Simulation summary

Calculations on NaLiCa2F6 [R3] with r2SCAN yield a magnetic moment per atom of 0.0 Bohr magnetons per atom.
Calculations on RbRuF6 (rubidium hexafluororuthenate(V)) [#148] with r2SCAN yield a magnetic moment per atom of 0.0 Bohr magnetons per atom.
With r²SCAN+U, we obtain for Na3Fe2O5 (sodium iron oxide) [#4] a heat of formation of -1.6 eV atom⁻¹.
Calculations on In2AlClF4 [#123] with r²SCAN+rVV10 yield a cell volume per atom of 17 Å³ per atom.
With HSE06, we obtain for CsBiGeS4 [#4] a calculated smallest direct band-gap energy E_g,dir of 2.73 eV.
With r2SCAN, we obtain for VCoP2 (vanadium cobalt phosphide) [#164] (without spin polarization) a mass per unit volume of 5.67 g/cc, a cohesive energy of 4.71 eV atom⁻¹ and a D(E_F) of 0.60 per eV per atom.
Calculations on CrCoP (chromium cobalt phosphide) [#62] with r2SCAN yield a mass per unit volume of 6.84 g/cc, an energy above the convex hull of competing phases of -125 meV atom⁻¹ and a cohesive energy of 4.42 eV atom⁻¹.
With r2SCAN, we obtain for CaEu2O3 (calcium europium oxide) [#15] a largest atomic magnetic moment of 6.63 μ_B, a saturation magnetic polarisation J_s of 1.77 T, an abs((N_↑ − N_↓)/(N_↑ + N_↓)) at E_F of 90 % and an energy advantage of parallel spin alignment over the best alternative arrangement of 19 meV per magnetic atom.
Calculations on CsAuIBr2 [#139] with r²SCAN+rVV10 yield a magnetic moment per atom of 0.0 Bohr magnetons per atom.
Calculations on YNiAl4 intermetallic [#63] with the RPA on formation and cohesion (on PBEsol's orbitals) yield a RPA formation energy of -0.57 eV atom⁻¹. Experimentally, it has a formation enthalpy of -327 kJ/mol (high-temperature direct synthesis calorimetry).
With HSE06, we obtain for ThTl2PbPo4 [#10] a calculated smallest direct band-gap energy E_g,dir of 1.17 eV.
With r²SCAN+U, we obtain for CuNiO2 (copper nickel oxide) [#12] a mass per unit volume of 6.65 g/cc and an energy above the convex hull of competing phases of 24 meV atom⁻¹.